Calculated properties

crystal, symmetry, system, theory, remark, result, measured
cubic Sc2O3, Ia-3, -, r2SCAN0, without LO-TO splitting, highest optical phonon frequency at Γ 691 cm⁻¹, "highest zone-centre phonon 669 cm⁻¹ (powder, Raman)"
Ba₃AlO₄, I4/mcm, -, r2SCAN meta-GGA, -, calculated band gap Eg 0.0 eV, -
GdYH₂O₂, I4̄2d, -, r2SCAN meta-GGA, -, largest atomic magnetic moment 6.86 Bohr magnetons; magnetic polarization J 0.00 T; energy by which FM order is favored over the best competing order -3 meV per magnetic atom, -
CuSi₂N₃, Cmc2₁, -, r2SCAN meta-GGA, -, net magnetic moment μ 0.0 μB/atom, -
Na₃Mg₆Sc(PO₄)₆, R3̄c, -, r2SCAN meta-GGA, -, calculated density 3.36 g/cc; cohesive energy Ec 5.43 eV per atom, -
Cu₂AuTaTe₄, P4̄2m, "temperature: 600, bands: hse06, carriers: electrons, doping: 19", "AMSET without the carriers' screening of phonons (r2SCAN's bands fitted to HSE06's, with spin-orbit coupling)", -, "Seebeck coefficient calculated with AMSET at 600 K and an electron concentration of 10¹⁹ cm⁻³ -420 μV K⁻¹; AMSET-calculated power factor (PF) at 600 K, maximised over electron concentration 17.2 μW/(cm K²); maximum n-type power factor along the best axis at 600 K (AMSET) 23.3 μW/(cm K²); ratio of the maximum n-type power factor along the best axis to the worst-axis power factor at the same carrier concentration (AMSET, 600 K) 4.1; zT_max (n-type, 600 K, assumed κ_lat) 0.69", -
Cs₂Te₂Se, Cc, -, DFT (PBEsol), -, bulk modulus K 14 GPa, -
Bi₂₄V₂O₄₁, P222, -, r2SCAN meta-GGA, -, bulk modulus K 56 GPa, -